- PtS [P42/mmc]: HSE06+D3 cell volume per atom 18.0 Å^3/atom; vs observed: volume 18.36 Å³/atom (diffraction)
- stibnite Sb2S3 [Pnma], on the r2SCAN+rVV10 structure: DD-RSH-CAM with spin-orbit coupling calculated VBM–CBM gap 1.74 eV; vs observed: band gap 1.7 eV (0 K)
- PdCrO2 delafossite: LAK unit-cell parameter a 2.986 angstrom, c-axis length 18.321 angstrom; vs observed: a = 2.923, c = 18.093 Å (delafossite, 300 K, hexagonal setting, synchrotron X-ray powder diffraction)
- hexagonal perovskite Ba5Nb4O15: revPBE+D3 high-frequency relative permittivity 5.01
- perovskite YTiO3 [Pnma]: r2SCAN+U rigidity modulus μ of the isotropic aggregate 76.4 GPa, Young's modulus of a randomly oriented polycrystal 202 GPa, ν (polycrystalline) 0.321, C11 311 GPa, C12 159 GPa, C13 158 GPa
- hexagonal Laves phase zirconium dialuminide: r2SCAN-L unit-cell parameter a 5.261 angstrom, c-axis length 8.702 angstrom; vs observed: a = 5.282, c = 8.748 Å (Zn2Mg type)
- monoclinic Na7Co2O6 [C2/c]: revPBE+D3 (remark: in its own antiferromagnetic order) net magnetization 0.00 μB/atom
- muriate of potash (KCl): vdW-DF2 rigidity modulus μ of the isotropic aggregate 10.5 GPa, Young's modulus of a randomly oriented polycrystal 26.8 GPa, ν (polycrystalline) 0.272, C11 47.6 GPa, C12 5.6 GPa, C13 5.6 GPa; vs observed: shear modulus 9.4 GPa (sylvite, single crystal, 298 K), Young's modulus 23 GPa (polycrystal, 298 K), Poisson's ratio 0.276 (rock salt, single crystal, 297 K, Hill average of single-crystal elastic constants, resonance), C11 40.5 GPa (B1, single crystal, 298 K, adiabatic), C12 7.05 GPa (adiabatic)
- MAX-phase V2GeC: PBE K_0 182 GPa; vs observed: bulk modulus 165 GPa (MAX phase)
- NaCl-type gadolinium mononitride: HSE06+D3 cell volume per atom 14.8 Å^3/atom; vs observed: volume 15.62 Å³/atom (diffraction)
- CaTa2O6 [Pnma]: PBE0 high-frequency relative permittivity 4.22
- orthorhombic Rb2AgVS4 [Fddd]: vdW-DF2 calculated VBM–CBM gap 1.28 eV
- calcite-type magnesium carbonate: LAK, Reuss's bound, as under hydrostatic pressure K_0 119 GPa; vs observed: bulk modulus 114.7 GPa (Brillouin scattering)
- orthorhombic NGO (NdGaO3) [Pnma]: r²SCAN (remark: the highest of several in any direction) long-wavelength LO phonon frequency ω_LO 649 cm-1
- monoclinic magnesium tungsten oxide: r²SCAN cell volume per atom 10.9 Å^3/atom; vs observed: volume 11.00 Å³/atom (diffraction)
- O'3-NaNiO2 [C2/m]: vdW-DF-cx ΔH_f -1.21 eV atom⁻¹